Simulation summary

formula & space group & system & functional & remark & result & experimental value \\
\hline
MgGa2Se4 & P-42m & - & PET-OMat-S (machine-learned potential) & - & enthalpy of formation -0.8 eV/atom & - \\
AlO$_4$W & #65 & -1% equibiaxial strain in (001) & HSE & - & atomic volume 10 A^3/atom & unstrained AlO4W (C2/m): volume = 9.78 Å³/atom (diffraction) \\
MgSSe$_4$Zn$_4$ & #119 & uniaxial strain ∥ [001]: +2% & optB88-vdW & - & calculated energy gap 1.4 eV & - \\
AlO$_3$Y & #11 & - & r²SCAN & - & minimum optical phonon frequency ω$_{min}$ at the Γ point (imaginary modes negative) -300.1 cm⁻¹; orientationally averaged electronic relative permittivity ε$_r$,∞ 3.379; long-wavelength index of refraction (isotropic average) 1.838 & AlO3Y (orthorhombic distorted perovskite (Pbnm), Pnma): electronic permittivity = 3.625 (single crystal, along b, 300 K, spectroscopic ellipsometry); AlO3Y (perovskite): refractive index = 1.94 (emission peak 347 nm) \\
AsDy$_2$O$_2$ & #139 & - & SevenNet-l3i5 (machine-learned potential) & - & minimum optical phonon frequency ω$_{min}$ at the Γ point (imaginary modes negative) 59.76 cm⁻¹ & - \\
BeSeTe$_3$Zn$_3$ & #38 & - & r2SCAN+D4 & - & directionally averaged hole effective mass (harmonic mean) 0.272 m0 & - \\
Pb$_2$SeTe & #25 & uniaxial strain ∥ [010]: +2.4% & r²SCAN & - & atomic volume 33 A^3/atom & - \\
MoNiRu$_2$ & #187 & - & GGA-PBEsol & - & atomic volume 13 A^3/atom & - \\
AlCu$_2$Ni & #123 & - & HSE & - & density of states within about 0.2 eV of the Fermi energy 0.362 states/eV per atom; average Fermi velocity 7.138 10⁵ m/s & - \\
Ta3B4 & Immm & - & r2SCAN+rVV10+SOC & - & atomic volume 10 A^3/atom & volume = 10.30 Å³/atom (diffraction) \\
SSe$_3$TeZn$_5$ & #160 & - & GGA-PBEsol & - & K$_0$ 63 GPa & - \\
Al$_5$As$_3$PSb & #44 & - & SCAN+rVV10 & doubtful & directionally averaged hole effective mass (harmonic mean) 0.290 m0 & - \\
Al$_2$CuMo & #123 & - & HSE & doubtful: it includes the strain energy of another functional's geometry & enthalpy of formation -0.1 eV/atom & - \\
BiBr$_4$Lu$_3$O$_4$ & #107 & - & r2SCAN+D3(BJ) & - & density 7.786 g/cm3; average nearest-neighbor distance ⟨d$_{NN}$⟩ 2.507 Å; cell length a 5.360 Å; unit cell dimension c 16.59 Å; mean interatomic distance between lutetium and its 4 nearest neighbouring atoms 2.192 Å; mean interatomic distance between bismuth and its 4 nearest neighbouring atoms 2.275 Å & - \\
Y4HfZrN6 & C2/m & -2.4% biaxial strain in the (001) plane & GGA-PBEsol & without LO-TO splitting & highest phonon wavenumber at q = 0 (without LO–TO splitting) 591 cm⁻¹ & - \\
Li$_2$O$_4$RbV & #121 & - & PET-MAD-S 1.6 (machine-learned potential) & - & minimum optical phonon frequency ω$_{min}$ at the Γ point (imaginary modes negative) 96.64 cm⁻¹ & - \\